crystal & symmetry & case & functional & remark & result & experimental value \\
\hline
Zn3Sn5O8 & P4mm & - & r2SCAN+D3(BJ) & - & volume 17 Å³/atom & - \\
HfZrVRe3 & P6_3mc & - & PBEsol & - & density of states within about 0.4 eV of the Fermi level 0.793 states/eV per atom & - \\
Sc12MnCoTe4 & P-62m & at 6 GPa & PBE & - & density of states within about 0.4 eV of the Fermi level 0.967 states/eV per atom & - \\
Mo2GaC MAX phase & P63/mmc & - & BLYP & - & density of states within about 0.2 eV of the Fermi level 0.560 states/eV per atom & - \\
CdPTe3 & C2/m & -3% biaxial strain in the (001) plane & PBE+D3(BJ) & doubtful & energy relative to the unstrained cell 13.79 meV/atom & - \\
Li2Fe3BiO8 & R-3m & - & r2SCAN & - & net magnetic moment 0.0 μB/atom & - \\
InSb3Se3Te3 & - & two-dimensional crystal, on the lattice of BiSb3Se3Te3 & PBEsol & doubtful & electron affinity 4.9 eV & - \\
VWGe4 & Pmc21 & - & LDA & - & density of states within about 0.4 eV of the Fermi level 0.408 states/eV per atom & - \\
SnSSe & - & two-dimensional crystal & optB88-vdW & - & formation energy -0.4 eV/atom & - \\
ordered Sc0.5In0.5N & R-3m & - & PBE & doubtful: it includes the strain energy of another functional's geometry & formation energy -0.8 eV/atom & - \\
In6NI3 & Fm-3m & - & PET-MAD-S 1.6 (machine-learned potential) & without LO-TO splitting & highest zone-center phonon frequency 142 cm-1 & - \\
Sn3Ge2C & P3m1 & - & r2SCAN & - & density of states within about 0.2 eV of the Fermi level 0.282 states/eV per atom & - \\
Bi4O4Cl3Br & Amm2 & -3% biaxial strain in the (001) plane & PBE+D3(BJ) & - & mean electron effective mass 0.38 m_e & - \\
LaYNi10 & Pmmm & - & PBE & - & volume 14 Å³/atom & - \\
NaThCuS3 & Cmcm & - & HSE06 & - & theoretical smallest direct gap 2.905 eV & - \\
Mo3SSe5 & P3m1 & - & optB88-vdW & - & theoretical band gap 0.0 eV & - \\
ScZnAlO4 & R3m & -1% biaxial strain in the (0001) plane & rigid-ion Morse (force field) & without LO-TO splitting & highest zone-center phonon frequency 806 cm-1 & - \\
CsLaSi4 & Pmmm & on the lattice of RbLaSi4 & PBEsol & - & mean distance to the nearest neighbour 2.680 Å; mean distance from the Cs site to its 16 nearest neighbours 3.854 Å & - \\
ordered Mg0.25Zn0.75O & P3m1 & -1.5% biaxial strain in the (10-10) plane & PBE & - & volume 12 Å³/atom & - \\
ScGaO3 & C2/m & - & PBEsol & doubtful & hole mass (harmonic mean over directions) 1.348 m_e & - \\
TiPtS4 & P2/m & - & MACE-MPA-0 (machine-learned potential) & doubtful: it includes the strain energy of another functional's geometry & formation energy -0.7 eV/atom & - \\
tungsten disilicide (WSi2) & P6_422 & on the lattice of CrSi2 & PBE & - & lowest optical phonon at the zone centre (negative if imaginary) 165.8 cm⁻¹ & - \\
In2Ga4Se3S3 & - & sheet, +6% uniaxial strain along a shortest lattice vector & r2SCAN+D3(BJ) & - & hole mass (harmonic mean over directions) 3.011 m_e & - \\
TiNbN2 & P-6m2 & - & PBE & - & density 6.900 g/cm³; mean distance to the nearest neighbour 2.165 Å; lattice constant a 2.961 Å; lattice constant c 5.348 Å; mean distance from the Ti site to its 6 nearest neighbours 2.159 Å & - \\
BaNi2P2 & I4/mmm & +2% biaxial strain in the (001) plane & PBEsol+SOC & - & theoretical band gap 0.0 eV & unstrained BaNi2P2 (I4/mmm): band gap = 0 eV (a metal, no gap) \\
YSc6AlN8 & C2/m & - & PET-OMat-S (machine-learned potential) & - & lowest optical phonon at the zone centre (negative if imaginary) -154.0 cm⁻¹ & - \\
W2MoGe3Si3 & I4mm & - & PET-MAD-S 1.6 (machine-learned potential) & - & lowest optical phonon at the zone centre (negative if imaginary) 97.86 cm⁻¹ & - \\
Fe6GaBi & P-6m2 & spins ferromagnetic & PBE & - & density of states within about 0.2 eV of the Fermi level 0.652 states/eV per atom; spin polarisation near the Fermi level -8.74 %; largest spin moment on one atom 2.410 μB & - \\
KTi2TaO6 & P4mm & at 5 GPa & HSE03 & not the ground state & largest spin moment on one atom 1.220 μB & - \\
Mn3Ga & Pm & +0.75% biaxial strain in the (001) plane & SevenNet-l3i5 (machine-learned potential) & doubtful & volume 12 Å³/atom & - \\
Be12Ta & I4/mmm & - & PET-OMat-S (machine-learned potential) & - & formation energy -0.2 eV/atom & - \\
Si3C2Ge & Imm2 & -3% biaxial strain in the (001) plane, other dimensions held & r2SCAN & - & density of states within about 0.2 eV of the Fermi level 0.111 states/eV per atom; mean in-plane stress, positive in tension -12.16 GPa & - \\